RPBE run on Fe-Co-Ni compound Fe₂CoNi in P2/m, #10 finished: net magnetic moment = 1.8 μB per atom
PET-OMAD-S (machine-learned potential) run on Ni2GeSi in P21/m, at 5 GPa finished: volume = 12 Å³ per atom
GW (G0W0 from PBE) run on hafnium tin oxide Hf₃SnO₈ in P4̄m2, #115 finished: theoretical smallest direct gap = 4.058 eV
MS2 run on BiSbTe3, sheet (remark: doubtful: it includes the strain energy of another functional's geometry) finished: formation energy = -0.1 eV per atom
MACE-MPA-0 (machine-learned potential) run on silver tantalum niobium oxide Ag₂TaNbO₆ in R3, #146 finished: bulk modulus = 123 GPa
PET-OMat-S (machine-learned potential) run on TiN (titanium nitride) (remark: without LO-TO splitting) finished: highest zone-center phonon frequency = 486 cm⁻¹
PET-OMat-S (machine-learned potential) run on Mg3Zn3Ga4N8 in C2 (remark: without LO-TO splitting) finished: highest zone-center phonon frequency = 633 cm⁻¹
PBEsol run on thortveitite-type indium germanate in C2/m, #12 finished: theoretical smallest direct gap = 1.986 eV [measured: band gap = 4.43 eV]
PBEsol run on TaNbS8 in P422 (remark: doubtful: it includes the strain energy of another functional's geometry) finished: formation energy = -0.7 eV per atom
PBE run on Li4Hg2SiGeO8 in Pm finished: mean electron effective mass = 0.35 electron masses
GFN1-xTB (tight binding) run on Ti2CN in Pmm2 finished: volume = 10 Å³ per atom
LAK run on cubic zirconia finished: formation energy = -3.8 eV per atom [measured: ZrO2 (phase not stated): formation enthalpy = -1090 kJ/mol (298 K)]
PET-OMat-S (machine-learned potential) run on SrTiO₃ (strontium titanate) in P4mm, #99, at 10 GPa finished: volume = 12 Å³ per atom [measured: SrTiO3 (Pm-3m) at ambient pressure: volume = 11.91 Å³/atom (diffraction)]
SevenNet-l3i5 (machine-learned potential) run on CuAsO in Pnma, #62 finished: bulk modulus = 61 GPa
PBEsol run on yttrium aluminum oxide Y₃AlO₆ in R3, #146 (remark: doubtful) finished: lattice constant c = 14.18 Å
PBEsol run on Ru-Pt compound Ru₂Pt in P6₃/mmc, #194 finished: formation energy = 0.0 eV per atom